{"formula": "Mn₂Ga₅", "sg": "P4/mbm", "xc": "r2SCAN meta-GGA", "G-modulus [GPa]": 60, "Young's modulus [GPa]": 147}
{"formula": "Ti₃NbC₄", "sg": "R3̄m", "xc": "r2SCAN meta-GGA", "G-modulus [GPa]": 205, "Young's modulus [GPa]": 492, "experiment": "Ti0.75Nb0.25C (alloy, Fm-3m): Young's modulus 497 GPa (nanoindentation)"}